Relaxed structures from a DFT study of Ir on Si's site in SiO2 (P3221)

They can include metastable forms and reference structures, such as a clean host or a free molecule. Learned potentials proposed many of the starting structures, and made any amorphous part.

A periodic cell (IrO48Si23, charge -3), relaxed in r2SCAN with forces of up to 0.30 eV/Å left:
72
Lattice="-4.9196 -8.521 0 -9.8392 0 0 0 0 -10.8317" pbc="T T T"
Si -8.514 -6.584 -10.62
Si -5.997 -1.938 -10.62
O -11.862 -5.734 -10.269
O -9.547 -1.856 -10.343
O -4.618 -6.428 -10.199
O -2.193 -2.733 -9.895
O -4.58 -1.615 -9.918
O -7.163 -6.43 -9.774
O -9.702 -7.021 -9.644
O -7.136 -2.349 -9.592
Si -11.168 -6.596 -9.037
Si -5.728 -6.512 -9.043
Si -3.357 -2.095 -8.97
Si -8.628 -2.028 -8.945
O -12.064 -7.841 -8.745
O -9.181 -3.509 -8.409
O -5.603 -7.942 -8.291
O -2.762 -0.842 -8.197
O -5.573 -5.253 -8.066
O -3.861 -3.28 -8.013
O -10.852 -5.502 -7.865
Ir -8.614 -0.239 -7.584
Si -9.954 -4.305 -7.242
Si -4.94 -4.101 -7.134
Si -1.817 -0.13 -7.033
O -7.485 -7.189 -6.707
O -6.18 -3.17 -6.728
O -13.621 -6.967 -6.525
O -10.236 -0.885 -6.49
O -6.955 -0.644 -6.459
O -8.818 -4.962 -6.279
O -10.894 -3.36 -6.349
O -4.2 -4.584 -5.782
Si -6.399 -1.913 -5.717
O -2.466 -0.926 -5.673
Si -8.23 -6.292 -5.599
Si -3.63 -6.048 -5.298
Si -1.342 -2.098 -5.324
O -4.96 -1.65 -4.999
O -9.471 -6.985 -4.791
O -11.953 -5.952 -4.679
O -7.408 -2.46 -4.563
O -7.117 -5.842 -4.508
O -2.492 -2.852 -4.306
O -10.005 -2.001 -4.175
O -4.565 -6.483 -4.01
Si -10.76 -6.648 -3.865
Si -3.895 -2.183 -3.905
Si -8.59 -2.291 -3.515
Si -6.055 -6.393 -3.428
O -11.249 -8.015 -3.141
O -4.727 -3.335 -3.1
O -6.541 -7.831 -2.898
O -3.644 -0.99 -2.808
O -10.312 -5.648 -2.671
O -8.595 -3.67 -2.66
O -8.287 -1.093 -2.468
O -6.048 -5.394 -2.152
Si -2.607 -0.143 -1.934
Si -7.241 -0.015 -1.908
Si -9.63 -4.513 -1.761
Si -5.065 -4.159 -1.788
O -12.969 -7.289 -1.298
O -10.753 -3.516 -1.195
O -3.707 -4.744 -1.133
O -8.358 -7.673 -0.974
O -1.684 -1.055 -1.003
O -5.82 -3.242 -0.724
O -6.337 -0.676 -0.748
O -8.848 -5.179 -0.519
Si -13.186 -6.064 -0.273
Si -10.937 -2.292 -0.162

A periodic cell (IrO108Si53, charge -3), relaxed in r2SCAN with forces of up to 0.13 eV/Å left:
162
Lattice="7.3794 -4.2605 -10.8317 0 8.521 -10.8317 7.3794 4.2605 10.8317" pbc="T T T"
O 6.396 4.94 -19.133
Ir 8.655 4.029 -18.398
O 6.88 3.434 -17.478
Si 6.143 2.383 -16.185
O 7.414 2.776 -15.206
O 7.731 6.124 -14.908
Si 8.571 2.079 -14.387
Si 11.111 6.303 -14.407
Si 6.268 6.298 -14.278
O 8.06 0.623 -13.917
O 10.578 4.909 -13.786
O 5.728 4.908 -13.673
O 11.261 7.359 -13.178
O 8.876 3.019 -13.089
O 6.326 7.368 -13.063
Si 7.251 -0.02 -12.699
Si 9.746 4.264 -12.564
Si 4.833 4.212 -12.53
O 6.352 1.062 -11.909
O 8.818 5.39 -11.871
O 3.88 5.295 -11.819
O 8.388 -0.598 -11.726
O 3.325 7.803 -11.455
O 5.837 3.6 -11.41
O 10.765 3.715 -11.427
O 8.275 7.921 -11.375
O 13.209 7.881 -11.449
Si 6.294 2.198 -10.768
Si 3.795 6.463 -10.69
Si 8.779 6.528 -10.721
O 7.739 2.391 -10.089
O 5.287 6.731 -10.107
O 10.238 6.756 -10.09
O 7.79 -2.134 -9.786
O 12.712 5.842 -9.846
O 5.236 1.734 -9.642
O 10.263 1.866 -9.578
O 7.754 6.044 -9.565
O 2.817 6.005 -9.513
Si 3.786 2.012 -9.002
Si 11.411 6.356 -9.034
Si 6.447 -2.11 -8.922
Si 8.812 2.09 -8.921
Si 6.277 6.238 -8.939
Si 1.35 6.446 -8.855
O 2.914 9.118 -8.602
O 8.13 9.102 -8.358
O 5.752 4.845 -8.311
O 10.889 5.074 -8.187
O 11.781 7.63 -8.168
O 8.415 0.775 -8.096
O 8.871 3.368 -7.943
O 6.438 -0.901 -7.843
O 3.904 3.074 -7.794
O 6.337 7.316 -7.737
Si 4.753 4.294 -7.157
Si 9.841 4.404 -7.173
Si 12.771 8.439 -7.092
Si 7.238 8.512 -7.148
Si 7.33 0.175 -7.047
O 8.513 -2.593 -6.66
O 11.894 9.855 -6.735
O 11.204 1.126 -6.557
O 6.338 1.382 -6.588
O 3.744 5.404 -6.616
O 8.881 5.525 -6.546
O 6.284 9.654 -6.539
O 13.714 5.269 -6.27
O 2.797 7.875 -6.266
O 3.446 -0.622 -6.115
O 0.916 3.565 -6.108
O 10.635 3.632 -6
O 8.223 7.979 -5.978
O 5.668 3.776 -5.917
O 8.052 -0.296 -5.681
O 12.255 7.661 -5.672
Si 3.469 6.625 -5.569
Si 4.006 -2.027 -5.514
Si 1.364 2.218 -5.387
Si 11.146 2.237 -5.385
Si 8.622 -1.809 -5.327
Si 6.262 2.393 -5.337
Si 8.652 6.555 -5.326
O 12.615 2.429 -4.752
O 4.922 6.89 -4.814
O 10.112 -1.615 -4.674
O 2.818 2.438 -4.727
O 7.712 2.61 -4.653
O 10.182 10.174 -4.565
O 5.238 -1.651 -4.543
O 7.409 6.008 -4.454
O 2.549 6.039 -4.36
O 9.964 6.671 -4.435
O 5.299 1.821 -4.174
O 10.148 1.751 -4.208
O 5.186 10.31 -4.236
O 12.609 5.837 -4.129
Si 6.002 6.348 -3.741
Si 8.821 10.451 -3.737
Si 13.626 1.964 -3.588
Si 3.826 1.999 -3.55
Si 8.706 1.993 -3.528
Si 11.197 6.183 -3.496
O 8.342 9.063 -3.05
O 13.133 0.558 -2.964
O 5.564 4.987 -2.975
O 3.391 0.599 -2.898
O 8.164 0.617 -2.888
O 10.677 4.804 -2.807
O 6.272 7.481 -2.612
O 8.972 11.564 -2.567
O 3.823 3.133 -2.399
O 13.664 3.055 -2.394
O 8.821 3.04 -2.302
O 11.298 7.311 -2.321
Si 7.308 8.507 -1.93
Si 2.428 -0.075 -1.785
Si 4.745 4.293 -1.763
Si 7.285 0.006 -1.674
Si 12.242 -0.033 -1.747
Si 9.754 4.19 -1.662
O 6.449 9.727 -1.337
O 1.485 1.073 -1.142
O 11.36 1.142 -1.084
O 3.832 5.426 -1.076
O 6.362 1.156 -1.041
O 8.791 5.31 -1.017
O 8.137 7.806 -0.73
O 5.716 3.646 -0.636
O 10.696 3.596 -0.494
Si 1.48 2.34 -0.111
Si 6.393 10.727 -0.062
Si 8.716 6.522 0.047
Si 11.209 2.198 0.131
Si 6.186 2.28 0.108
Si 3.856 6.577 0.052
O 2.921 2.642 0.528
O 5.342 6.769 0.646
O 7.842 10.921 0.565
O 10.177 6.83 0.67
O 7.633 2.566 0.782
O 12.586 2.442 0.9
O 5.188 1.726 1.239
O 10.087 1.654 1.151
O 7.757 6.072 1.268
Si 3.65 1.918 1.826
Si 8.679 1.963 1.854
Si 6.278 6.298 1.88
O 10.579 4.891 2.415
O 5.709 4.911 2.484
O 8.134 9.259 2.545
O 3.831 3.088 2.97
O 6.32 7.413 3.036
O 8.854 3.027 3.056
Si 4.747 4.232 3.606
Si 9.777 4.213 3.641
Si 7.265 8.569 3.707
O 8.813 5.288 4.353
O 5.708 3.643 4.778
Si 6.21 2.264 5.445
O 7.678 2.472 6.081
O 7.716 6.031 6.613

A periodic cell (IrO48Si23, charge -5), relaxed in r2SCAN with forces of up to 0.32 eV/Å left:
72
Lattice="-4.9196 -8.521 0 -9.8392 0 0 0 0 -10.8317" pbc="T T T"
Si -8.559 -6.358 -10.801
Si -13.364 -6.227 -10.774
Si -5.953 -2.1 -10.745
O -9.341 -2.42 -10.424
O -4.493 -1.726 -10.15
O -7.279 -5.687 -10.091
O -11.973 -6.055 -10.026
O -4.782 -6.118 -9.817
O -2.097 -2.726 -9.811
O -9.585 -6.895 -9.703
O -6.927 -2.708 -9.652
Si -6.151 -6.099 -8.979
Si -8.429 -2.243 -8.967
Si -3.407 -2.173 -9.026
Si -11.006 -6.749 -8.885
O -6.463 -7.569 -8.506
O -11.52 -8.138 -8.389
O -8.929 -3.731 -8.308
O -4.03 -3.411 -8.194
O -3.101 -0.958 -8.067
Ir -8.525 -0.374 -7.884
O -10.763 -5.557 -7.788
O -6.096 -4.944 -7.832
Si -6.999 -8.485 -7.198
Si -9.913 -4.311 -7.185
Si -5.123 -3.874 -7.087
O -13.796 -6.898 -7.045
O -0.564 -0.774 -7.029
O -7.985 -7.169 -6.725
O -10.909 -3.204 -6.573
O -5.943 -2.579 -6.54
O -9.021 -4.901 -5.95
O -4.34 -4.608 -5.865
Si -3.764 -6.166 -5.685
Si -1.085 -1.817 -5.637
O -2.281 -0.654 -5.634
Si -8.433 -6.323 -5.455
Si -6.045 -1.587 -5.212
O -6.429 -0.037 -5.175
O -12.113 -6.158 -5.051
O -9.522 -1.682 -4.767
O -4.546 -1.735 -4.633
O -9.49 -7.061 -4.5
O -7.151 -5.979 -4.516
O -4.648 -6.775 -4.415
O -1.946 -2.615 -4.318
O -7.056 -2.412 -4.201
Si -11.094 -7.058 -4.138
Si -3.368 -2.268 -3.701
Si -5.978 -6.525 -3.575
Si -8.56 -2.248 -3.628
O -3.965 -3.631 -3.054
O -10.856 -5.608 -3.024
O -9.007 -3.678 -3.026
O -11.588 -7.91 -2.81
O -6.364 -7.894 -2.821
O -3.291 -1.193 -2.464
O -5.768 -5.42 -2.411
O -8.534 -1.185 -2.385
Si -10.068 -4.563 -2.152
Si -4.778 -4.275 -1.855
Si -2.326 -0.151 -1.722
Si -7.559 -0.093 -1.697
O -11 -3.484 -1.341
O -5.696 -3.207 -1.083
O -9.19 -5.29 -0.984
O -8.112 -7.627 -0.877
O -13.398 -7.541 -0.901
O -3.67 -4.931 -0.899
O -1.349 -0.939 -0.726
O -6.547 -0.794 -0.655
Si -10.827 -2.409 -0.13

A periodic cell (IrO108Si53, charge -5), relaxed in r2SCAN with forces of up to 0.15 eV/Å left:
162
Lattice="7.3794 -4.2605 -10.8317 0 8.521 -10.8317 7.3794 4.2605 10.8317" pbc="T T T"
O 8.726 5.427 -17.624
O 5.665 3.694 -16.903
Si 6.131 2.265 -16.311
O 7.49 2.437 -15.526
O 7.692 5.931 -15.208
Si 8.697 2.051 -14.526
Si 6.282 6.199 -14.519
Si 11.124 6.291 -14.462
O 5.656 4.866 -13.872
O 8.289 0.619 -13.832
O 10.7 4.989 -13.702
O 8.811 3.172 -13.407
O 6.359 7.321 -13.36
O 11.223 7.514 -13.37
Si 7.395 0.04 -12.627
Si 10.059 3.918 -12.552
Si 4.786 4.32 -12.604
O 6.446 1.165 -11.967
O 3.309 7.681 -12.01
O 8.981 5.157 -11.914
O 3.87 5.378 -11.91
O 8.309 7.727 -11.607
O 8.313 -0.612 -11.483
O 5.832 3.671 -11.541
O 13.06 7.915 -11.452
Si 11.047 2.403 -11.14
Si 8.806 6.347 -10.906
Si 6.316 2.32 -10.84
Si 3.645 6.668 -10.719
O 5.269 6.633 -10.302
O 10.202 6.775 -10.186
O 7.704 2.539 -10.084
O 2.636 5.645 -9.853
O 7.678 -2.472 -9.769
O 5.212 1.829 -9.751
O 7.763 6.01 -9.706
O 3.292 8.004 -9.685
O 10.26 1.984 -9.598
O 12.639 6.037 -9.638
Si 6.272 6.238 -9.138
Si 6.288 -2.193 -9.042
Si 3.793 2.083 -9.043
Si 8.809 2.078 -8.993
Si 1.313 6.075 -9.016
Si 11.178 6.288 -9.014
O 5.832 4.846 -8.433
O 13.077 9.236 -8.393
O 8.291 0.68 -8.333
O 10.645 4.952 -8.293
O 8.248 9.15 -8.245
O 6.338 7.372 -7.972
Ir 2.709 8.609 -7.973
O 6.363 -1.046 -7.913
O 3.877 3.199 -7.882
O 11.224 7.454 -7.89
O 8.748 3.175 -7.776
O 1.442 6.839 -7.65
Si 4.825 4.37 -7.268
Si 7.333 0.041 -7.206
Si 9.685 4.321 -7.161
Si 7.165 8.511 -7.214
Si 12.152 8.595 -7.243
O 13.572 5.438 -6.676
O 3.979 5.593 -6.714
O 6.207 9.677 -6.656
O 6.363 1.202 -6.604
O 11.184 9.718 -6.594
O 11.264 1.237 -6.525
O 8.748 5.466 -6.528
O 3.293 -0.555 -6.091
O 5.711 3.706 -6.081
O 3.388 8.216 -6.093
O 8.161 -0.612 -6.002
O 10.603 3.718 -5.966
O 7.976 7.887 -5.958
Si 8.73 -2.115 -5.569
Si 3.704 6.749 -5.577
Si 6.224 2.321 -5.452
Si 1.278 2.367 -5.502
Si 3.787 -1.939 -5.427
Si 11.134 2.324 -5.356
Si 8.486 6.497 -5.311
O 2.733 2.695 -4.883
O 10.126 -1.759 -4.803
O 5.253 -1.749 -4.818
O 7.648 2.559 -4.73
O 12.564 2.581 -4.656
O 5.099 6.827 -4.725
O 2.626 6.05 -4.577
O 9.885 6.809 -4.56
O 12.381 6.016 -4.428
O 5.158 1.82 -4.346
O 7.43 5.87 -4.283
O 5.241 10.436 -4.284
O 10.138 10.405 -4.268
O 10.098 1.806 -4.219
Si 3.695 2.091 -3.718
Si 8.636 10.622 -3.711
Si 8.64 2.045 -3.566
Si 13.65 2.071 -3.575
Si 11.053 6.294 -3.571
Si 6.01 6.291 -3.528
O 3.08 0.689 -3.243
O 8.2 9.271 -2.975
O 8.085 0.705 -2.894
O 13.177 0.683 -2.916
O 10.607 4.893 -2.89
O 5.547 4.925 -2.813
O 3.779 3.072 -2.457
O 6.494 7.423 -2.504
O 8.727 3.164 -2.406
O 13.781 3.174 -2.412
O 11.273 7.36 -2.396
Si 2.281 0.021 -1.992
O 3.985 7.073 -1.967
Si 7.252 -0.11 -1.767
Si 12.181 0.038 -1.811
Si 7.289 8.601 -1.82
Si 4.689 4.169 -1.66
Si 9.645 4.301 -1.738
O 1.479 1.161 -1.182
O 11.271 1.217 -1.168
O 6.333 9.718 -1.157
O 8.718 5.444 -1.102
O 6.284 0.861 -0.927
O 5.803 3.391 -0.773
O 3.764 5.001 -0.686
O 8.243 7.984 -0.679
O 10.562 3.661 -0.567
Si 1.443 2.255 0.012
Si 11.164 2.29 0.031
Si 8.635 6.606 0.034
Si 6.274 10.812 0.035
Si 6.201 2.114 0.105
O 5.186 6.921 0.436
O 7.713 2.384 0.663
O 2.857 2.452 0.704
O 12.607 2.584 0.666
O 10.097 6.77 0.68
O 7.709 11.071 0.68
O 10.185 1.723 1.189
O 7.579 6.149 1.16
O 5.258 1.825 1.36
Si 6.039 6.373 1.668
Si 8.724 1.97 1.84
Si 3.722 1.893 2.036
O 7.898 8.922 2.157
O 5.587 4.957 2.308
O 10.692 4.95 2.456
O 8.818 3.175 2.918
O 3.744 3.236 3.005
O 6.039 7.379 2.957
Si 4.735 4.349 3.538
Si 7.063 8.524 3.466
Si 9.733 4.318 3.584
O 8.787 5.447 4.229
O 5.766 3.721 4.637
O 8.037 7.924 4.625
Si 6.18 2.31 5.308
O 7.698 2.46 5.858
O 7.683 6.111 6.514
O 8.537 3.322 8.165

A periodic cell (IrO108Si53, charge -5), relaxed in r2SCAN with forces of up to 0.33 eV/Å left:
162
Lattice="7.3794 -4.2605 -10.8317 0 8.521 -10.8317 7.3794 4.2605 10.8317" pbc="T T T"
O 6.703 3.521 -17.768
Si 6.216 2.5 -16.385
O 7.564 2.759 -15.479
O 7.73 6.063 -15.112
Si 11.093 5.742 -14.925
Si 8.591 2.143 -14.448
Si 6.311 6.284 -14.425
O 8.083 0.702 -13.882
O 10.639 4.791 -13.674
O 5.843 4.913 -13.734
O 11.234 7.193 -13.62
O 6.393 7.402 -13.248
O 8.694 3.101 -13.129
Si 7.275 -0.006 -12.683
Si 4.858 4.245 -12.661
Si 9.671 4.246 -12.549
O 3.912 5.36 -11.997
O 6.337 1.029 -11.851
O 8.762 5.411 -11.898
O 8.387 -0.628 -11.688
O 13.116 7.704 -11.701
O 5.788 3.591 -11.504
O 3.32 7.835 -11.486
O 8.259 7.954 -11.462
O 10.581 3.612 -11.36
Si 6.282 2.244 -10.787
Si 3.776 6.447 -10.787
Si 8.769 6.576 -10.785
O 7.758 2.47 -10.179
O 5.278 6.715 -10.21
O 10.228 6.805 -10.161
O 7.624 -2.208 -9.777
O 12.698 5.985 -9.751
O 2.801 5.883 -9.675
O 10.202 1.666 -9.637
O 5.28 1.936 -9.554
O 7.75 6.117 -9.61
Si 6.189 -2.122 -9.069
Si 8.751 1.986 -9.001
Si 6.268 6.34 -9.005
Si 11.31 6.337 -9.03
Si 1.327 6.409 -8.974
Si 3.832 2.201 -8.885
O 13.009 9.287 -8.545
O 10.744 4.935 -8.412
O 3.118 8.96 -8.377
O 8.205 0.67 -8.277
O 8.374 9.112 -8.319
O 3.377 0.819 -8.193
O 5.78 5.003 -8.249
O 6.191 -0.932 -7.941
O 8.853 3.184 -7.929
O 11.443 7.429 -7.89
O 6.34 7.511 -7.903
O 3.811 3.403 -7.798
Ir 1.251 8.173 -7.748
Si 9.791 4.323 -7.28
Si 7.156 0.104 -7.169
Si 7.331 8.565 -7.214
Si 4.703 4.584 -7.103
Si 12.518 8.489 -7.141
O 8.337 -2.646 -6.939
O 6.209 1.355 -6.68
O 8.82 5.449 -6.662
O 6.473 9.804 -6.685
O 11.504 9.826 -6.727
O 11.215 1.133 -6.601
O 13.685 5.36 -6.476
O 3.912 5.875 -6.55
O 0.87 3.648 -6.133
O 10.67 3.66 -6.102
O 3.272 -0.604 -5.969
O 8.135 7.876 -5.991
O 7.968 -0.375 -5.853
O 5.548 3.82 -5.924
Si 8.584 -1.917 -5.589
Si 3.866 -2.041 -5.459
O 12.346 7.869 -5.546
Si 1.305 2.282 -5.44
Si 11.149 2.267 -5.449
Si 6.144 2.394 -5.445
Si 8.706 6.474 -5.415
Si 3.738 6.97 -5.278
O 3.599 8.567 -5.23
O 10.094 -1.835 -4.983
O 2.761 2.479 -4.759
O 12.582 2.49 -4.762
O 7.628 2.58 -4.84
O 10.113 6.67 -4.715
O 5.218 -1.698 -4.647
O 5.223 6.693 -4.607
O 10.166 10.16 -4.379
O 5.218 1.795 -4.255
O 10.085 1.83 -4.312
O 7.676 5.844 -4.341
O 12.735 5.877 -4.267
O 2.671 6.217 -4.28
O 5.334 10.176 -4.342
Si 8.633 2.097 -3.671
Si 11.304 6.245 -3.695
Si 8.757 10.472 -3.667
Si 3.761 1.993 -3.591
Si 13.596 1.977 -3.612
Si 6.278 6.117 -3.583
O 13.11 0.561 -3.06
O 10.719 4.902 -2.961
O 8.187 9.103 -3.023
O 3.277 0.614 -2.931
O 8.14 0.764 -2.923
O 5.797 4.733 -2.893
O 8.688 3.285 -2.58
O 11.326 7.379 -2.517
O 8.874 11.574 -2.497
O 3.825 3.107 -2.418
O 13.696 3.086 -2.434
O 6.509 7.169 -2.387
Si 12.113 -0.252 -2.036
Si 9.739 4.282 -1.865
Si 2.358 -0.058 -1.77
Si 7.281 0.041 -1.767
Si 7.317 8.44 -1.826
Si 4.797 4.204 -1.743
O 11.278 0.944 -1.256
O 3.911 5.419 -1.161
O 6.247 9.46 -1.229
O 1.403 1.064 -1.124
O 6.298 1.113 -1.072
O 8.887 5.401 -1.078
O 10.608 3.46 -0.807
O 8.31 7.906 -0.67
O 5.651 3.568 -0.531
Si 11.198 2.113 -0.147
Si 6.324 10.662 -0.122
Si 1.376 2.277 -0.033
Si 3.803 6.5 0.039
Si 6.167 2.184 0.137
Si 8.767 6.551 0.051
O 7.827 10.788 0.368
O 12.573 2.585 0.535
O 2.813 2.47 0.654
O 5.255 6.76 0.68
O 10.195 6.804 0.742
O 7.639 2.446 0.758
O 10.149 1.661 0.998
O 7.711 6.044 1.17
O 5.181 1.641 1.265
Si 8.797 1.968 1.786
Si 3.657 1.794 1.914
Si 6.262 6.276 1.855
O 8.119 9.133 2.347
O 5.722 4.876 2.456
O 8.977 3.15 2.875
O 3.86 3.058 2.969
O 6.32 7.368 3.027
Si 4.759 4.217 3.593
Si 7.259 8.606 3.587
Si 9.791 4.294 3.665
O 8.745 5.356 4.288
O 5.724 3.677 4.781
Si 6.29 2.295 5.392
O 7.746 2.545 6.05
O 7.679 6.07 6.56

A periodic cell (IrO48Si23, charge +1, net moment 2 μB), relaxed in HSE06:
72
Lattice="-4.9196 -8.521 0 -9.8392 0 0 0 0 -10.8317" pbc="T T T"
Si -3.631 -6.253 -10.822
Si -6.075 -1.96 -10.824
O -9.542 -1.932 -10.399
O -7.023 -6.014 -10.267
O -11.986 -6.006 -10.223
O -4.625 -1.72 -10.176
O -9.458 -6.705 -9.724
O -2.166 -2.51 -9.695
O -4.583 -6.708 -9.599
O -7.071 -2.458 -9.637
Si -8.587 -2.245 -9.167
Si -10.911 -6.462 -9.137
Si -6.081 -6.48 -9.041
Si -3.611 -2.241 -9.035
O -11.349 -8.006 -8.631
O -6.579 -7.853 -8.365
O -4.134 -3.615 -8.376
O -9.071 -3.493 -8.289
O -8.675 -0.806 -8.325
O -10.872 -5.437 -7.902
O -6.09 -5.314 -7.921
O -3.525 -1.119 -7.883
Si -5.085 -4.256 -7.251
Si -7.5 -8.519 -7.22
Si -9.998 -4.257 -7.202
Ir -7.442 -0.006 -7.219
O -8.446 -7.395 -6.563
O -10.999 -3.193 -6.536
O -5.955 -3.077 -6.544
O -4.156 -5.028 -6.17
O -13.582 -7.71 -6.117
O -9.047 -4.895 -6.074
O -1.665 -0.663 -6.069
O -6.408 -0.505 -5.809
Si -8.527 -6.27 -5.414
Si -10.992 -2.037 -5.405
Si -3.66 -6.264 -5.284
Si -5.979 -2.052 -5.308
O -9.491 -1.813 -4.852
O -11.984 -6.044 -4.816
O -7.079 -6.007 -4.757
O -4.518 -1.828 -4.732
O -9.54 -6.784 -4.271
O -7.053 -2.498 -4.216
O -2.086 -2.514 -4.177
O -4.616 -6.575 -4.051
Si -10.99 -6.54 -3.626
Si -8.54 -2.254 -3.623
Si -6.135 -6.458 -3.531
Si -3.545 -2.308 -3.534
O -11.549 -7.895 -2.97
O -6.594 -7.888 -2.964
O -9.074 -3.623 -2.982
O -4.134 -3.677 -2.93
O -10.923 -5.419 -2.48
O -8.502 -1.112 -2.488
O -6.131 -5.34 -2.372
O -3.535 -1.16 -2.411
Si -12.487 -8.509 -1.81
Si -7.53 -8.512 -1.809
Si -10.024 -4.252 -1.844
Si -5.106 -4.25 -1.769
O -11.052 -3.158 -1.252
O -8.465 -7.344 -1.22
O -13.422 -7.383 -1.135
O -6.005 -3.077 -1.143
O -9.069 -4.834 -0.672
O -4.174 -4.882 -0.618
O -6.634 -0.604 -0.646
O -1.69 -0.615 -0.642
Si -8.481 -6.211 -0.082
Si -1.222 -2.048 -0.086

A periodic cell (IrO48Si23, charge +1), relaxed in HSE06 with forces of up to 0.19 eV/Å left:
72
Lattice="-4.9196 -8.521 0 -9.8392 0 0 0 0 -10.8317" pbc="T T T"
Si -3.627 -6.252 -10.828
Si -6.084 -1.953 -10.8
O -7.005 -6.012 -10.259
O -9.537 -1.855 -10.283
O -11.979 -5.967 -10.249
O -4.619 -1.71 -10.188
O -9.459 -6.662 -9.711
O -2.164 -2.5 -9.686
O -4.564 -6.752 -9.609
O -7.064 -2.361 -9.559
Si -10.917 -6.402 -9.141
Si -8.586 -2.253 -9.063
Si -6.06 -6.507 -9.042
Si -3.613 -2.232 -9.039
O -11.386 -7.933 -8.637
O -6.599 -7.872 -8.386
O -4.153 -3.607 -8.399
O -9.046 -3.605 -8.332
O -8.774 -0.993 -7.973
O -10.917 -5.411 -7.881
O -6.041 -5.359 -7.904
O -3.542 -1.121 -7.874
Si -5.079 -4.251 -7.257
Ir -12.323 -8.52 -7.218
Si -7.51 -8.517 -7.223
Si -9.995 -4.261 -7.194
O -8.461 -7.39 -6.573
O -5.999 -3.101 -6.567
O -13.694 -7.519 -6.473
O -10.956 -3.15 -6.549
O -9.071 -4.904 -6.05
O -4.132 -4.909 -6.119
O -1.682 -0.641 -6.057
O -6.454 -0.578 -5.81
Si -8.531 -6.278 -5.409
Si -3.667 -6.257 -5.385
Si -10.976 -2.006 -5.407
Si -5.993 -2.111 -5.306
O -11.983 -6.149 -4.892
O -7.082 -6.014 -4.763
O -9.48 -1.763 -4.84
O -4.533 -1.857 -4.738
O -9.537 -6.798 -4.26
O -4.614 -6.653 -4.162
O -7.055 -2.541 -4.197
O -2.08 -2.506 -4.189
Si -11.003 -6.553 -3.649
Si -6.104 -6.478 -3.568
Si -8.543 -2.256 -3.618
Si -3.538 -2.301 -3.54
O -11.542 -7.903 -2.97
O -6.572 -7.892 -2.965
O -9.102 -3.628 -3.013
O -4.125 -3.652 -2.895
O -10.963 -5.395 -2.529
O -8.488 -1.131 -2.468
O -6.073 -5.354 -2.414
O -3.52 -1.149 -2.422
Si -10.029 -4.263 -1.861
Si -12.479 -8.513 -1.808
Si -7.506 -8.514 -1.808
Si -5.11 -4.243 -1.754
O -13.408 -7.373 -1.151
O -8.445 -7.359 -1.2
O -10.992 -3.149 -1.205
O -6.043 -3.108 -1.091
O -9.053 -4.858 -0.715
O -4.191 -4.88 -0.597
O -6.626 -0.602 -0.644
O -1.66 -0.615 -0.644
Si -8.465 -6.212 -0.076
Si -1.187 -2.03 -0.046

A periodic cell (IrO48Si23, charge -3, net moment 2 μB), relaxed in HSE06 with forces of up to 0.25 eV/Å left:
72
Lattice="-4.9196 -8.521 0 -9.8392 0 0 0 0 -10.8317" pbc="T T T"
Si -3.648 -6.204 -10.812
Si -10.924 -2.007 -10.776
Si -8.705 -6.305 -10.696
Si -6.123 -1.849 -10.513
O -4.464 -2.007 -10.311
O -7.234 -6.04 -10.09
O -12.076 -5.936 -10.114
O -9.494 -1.752 -10.128
O -7.23 -2.905 -9.856
O -4.736 -6.709 -9.732
O -2.067 -2.543 -9.618
O -9.717 -6.696 -9.528
O -6.175 -0.815 -9.16
Si -6.132 -6.459 -8.996
Si -8.527 -2.484 -8.985
Si -3.558 -2.304 -9.039
Si -11.227 -6.59 -8.819
O -9.25 -3.906 -8.603
O -6.569 -7.851 -8.318
O -4.051 -3.644 -8.29
Ir -12.206 -8.4 -7.928
O -6.029 -5.31 -7.875
O -3.473 -1.137 -7.917
O -11.133 -5.367 -7.726
O -8.45 -1.676 -7.644
Si -10.059 -4.286 -7.274
Si -5.066 -4.214 -7.173
Si -2.598 -0.001 -7.209
O -13.519 -7.401 -6.718
O -8.445 -7.381 -6.561
O -10.886 -3.083 -6.586
O -5.963 -3.053 -6.553
O -9.061 -4.878 -6.128
O -6.337 -0.41 -6.066
O -4.216 -4.898 -5.998
O -1.705 -0.617 -6.019
Si -3.687 -6.371 -5.538
Si -6.041 -1.824 -5.483
Si -8.562 -6.238 -5.436
Si -10.967 -1.993 -5.418
O -12.094 -6.068 -4.821
O -4.573 -1.78 -4.754
O -7.135 -5.993 -4.733
O -9.561 -1.738 -4.714
O -4.689 -6.785 -4.292
O -9.585 -6.704 -4.286
O -2.13 -2.52 -4.262
O -7.054 -2.365 -4.3
Si -11.059 -6.467 -3.678
Si -6.077 -6.412 -3.579
Si -8.482 -2.181 -3.612
Si -3.576 -2.236 -3.601
O -11.502 -7.797 -2.908
O -8.955 -3.571 -2.919
O -4.06 -3.567 -2.865
O -6.618 -7.709 -2.783
O -10.952 -5.249 -2.612
O -5.987 -5.219 -2.509
O -3.45 -1.066 -2.496
O -8.485 -1.031 -2.485
Si -12.435 -8.474 -1.776
Si -9.969 -4.23 -1.845
Si -7.528 -8.485 -1.701
Si -5.106 -4.085 -1.732
O -10.863 -3.086 -1.153
O -13.383 -7.329 -1.138
O -5.997 -2.951 -1.107
O -8.556 -7.499 -0.957
O -9.145 -5.007 -0.711
O -6.592 -0.622 -0.697
O -4.188 -4.845 -0.634
O -1.647 -0.635 -0.594
